First-principles data

Y-Ru-Ga compound YRuGa3 (Pm-3m); AM05; density of electronic states g(E) within roughly 0.4 eV on either side of the Fermi level 0.430 states/eV per atom
monoclinic double perovskite Sr2ScNbO6, (010) face, 5.7 Å film; DFT-HSE06; computed minimum vertical band gap 4.569 eV
InGeTe3 (P-31m); DFT (LDA); volume 30 Å3/atom
Hf2ZrS4Se2 (P-3m1), neutral Se vacancy, 36-atom cell, from the pure elements; HSE06+D3(BJ) (remark: doubtful: it includes the strain energy of another functional's geometry); defect formation enthalpy ΔH_f 4.0 eV
Ru-Cu-Al compound Ru2CuAl3 (P4/nmm), neutral interstitial C atom, 24-atom cell, from the pure elements; PET-OMat-S (machine-learned potential); defect formation enthalpy ΔH_f 2.8 eV
yttrium scandium indium nitride (YScInN3) (P4/nmm), (001) face, 13.9 Å film; DFT-HSE06; γ_surf 0.8 J/m²
barium thulium copper oxide (Ba2TmCu3O6) (P4/mmm); SevenNet-l3i5 (machine-learned potential); elastic stiffness coefficient c44 22.12 GPa; Poisson's ratio (Hill) 0.308; polycrystalline P-wave velocity 4.628 km s⁻¹; transverse elastic wave velocity in the polycrystal 2.438 km s⁻¹; Debye characteristic temperature from elastic data 328.2 K
Ni6BSn2 (Fm-3m), (111) face, 8.7 Å film; DFT-PBEsol; workfunction 4.8 eV
Ca-Bi compound CaBi (P63/mmc), (10-10) face, 8.4 Å film; DFT-HSE06 (remark: doubtful); EA 2.7 eV
lithium ruthenium oxide (Li5RuO4) (C2/m); SCAN+rVV10; computed band gap 1.3 eV
Y-Fe-Sn compound Y6FeSn2 (P-62m), (10-10) face, 13.9 Å film; DFT-HSE06; computed band gap 0.0 eV
Ta2NbCN2 (P3m1), Zr at the Nb position, 1 in 4; DFT-PBEsol; density of electronic states g(E) within roughly 0.4 eV on either side of the Fermi level 0.435 states/eV per atom
strontium platinum copper arsenide (Sr2PtCu3As4) (P-4m2), Pb at the As position (site 2 of 3), 6.25% Pb; DFT-HSE06; density of electronic states g(E) within roughly 0.4 eV on either side of the Fermi level 0.306 states/eV per atom
Sc5SiSe5 (C2/m); MACE-MPA-0 (machine-learned potential); Voigt–Reuss–Hill shear modulus 47.20 GPa; E_Hill 112.5 GPa; Poisson's ratio (Hill) 0.191; polycrystalline P-wave velocity 5.286 km s⁻¹; transverse elastic wave velocity in the polycrystal 3.266 km s⁻¹; Debye characteristic temperature from elastic data 382.2 K
orthorhombic YInO3, (100) face, 11.6 Å film; r²SCAN+rVV10; γ_surf 1.6 J/m²
Co-Ga compound Co3Ga, (100)-oriented film, about 7 Å thick; PBEsol+DMFT; maximum long-time d-shell magnetic moment in the paramagnetic phase 1.417 Bohr magnetons; largest instantaneous d-electron local moment 1.793 Bohr magnetons; quasi-particle mass in units of the bare band mass 3.131
ordered inverse spinel Zn2TiO4, Ag at the Zn position (6-fold site), 1 in 8; r²SCAN+D3(BJ) (remark: doubtful: it includes the strain energy of another functional's geometry); substitutional energy 3.8 eV
Cs2GeF2Br3Cl (Fmm2); DFT-r2SCAN (remark: doubtful: the cell and its end members may not have kept one structure); formation energy referenced to the I4/mmm phases of Cs2GeF2Cl4 and Cs2GeF2Br4 2.321 meV/atom
titanium indium nitride (Ti2InN) (R3m), O at the N position, 1 in 7; DFT-PBEsol; substitutional energy -1.0 eV
ZrTi2Co3Cu6 (Fmmm); SevenNet-l3i5 (machine-learned potential); volume 13 Å3/atom
U3Si2C2 (I4/mmm); DFT-PBEsol; a-axis length 3.607 Å; unit cell dimension c 16.51 Å; vs experiment: a = 3.574, c = 18.882 Å (single crystal, X-ray diffraction)
VSn3SSe7 (Cm), 2D form, 2 layers; HSE03; total magnetic moment per atom 0.1 Bohr magnetons per atom
gallium aluminum selenide (GaAlSe3) (R3c), (11-20) face, 12.9 Å film; TASK (remark: doubtful: the cells may differ in a second way, such as a distortion that only some of them made, so their differences needn't come from the stated change); ionization potential (IP) 6.5 eV
A15 V3Pd, Mo at the vanadium position, 4.17% Mo; r²SCAN+D3(BJ); density of electronic states g(E) within roughly 0.4 eV on either side of the Fermi level 1.243 states/eV per atom
titanium iron nitride (Ti3FeN) (Cmcm), (110) face, 5.7 Å film; DFT (LDA); workfunction 3.0 eV
Pt2Co2SiGe (P4mm); PBEsol+DMFT; maximum long-time d-shell magnetic moment in the paramagnetic phase 0.342 Bohr magnetons; largest instantaneous d-electron local moment 1.405 Bohr magnetons
Cu-Ga-Al compound Cu5GaAl2 (I4/mmm), (100) face, 10.5 Å film; PET-OMAD-S (machine-learned potential); γ_surf 1.0 J/m²
hafnium tin selenide (Hf2SnSe6) (P-31m); HSE06+D3; computed minimum vertical band gap 1.206 eV
Al4Si4TeSe3 (Pm); rev-vdW-DF2; bulk elastic modulus 36 GPa
Mg-Ta-Rh compound MgTaRh2 (P4/mmm), Hf at the Ta position, 1 in 8; DFT-HSE06; substitutional energy -1.6 eV
CrFe2Ga (F-43m); DFT-r2SCAN; total magnetic moment per atom 1.9 Bohr magnetons per atom; vs experiment: CrFe2Ga (L2_1, Fm-3m): saturation moment per atom = 0.65 μB
Ge10Si5C (Pm), Al substituting for Ge (site 3 of 10), 1 in 20; r²SCAN+SOC (remark: doubtful: it includes the strain energy of another functional's geometry); substitutional energy -0.1 eV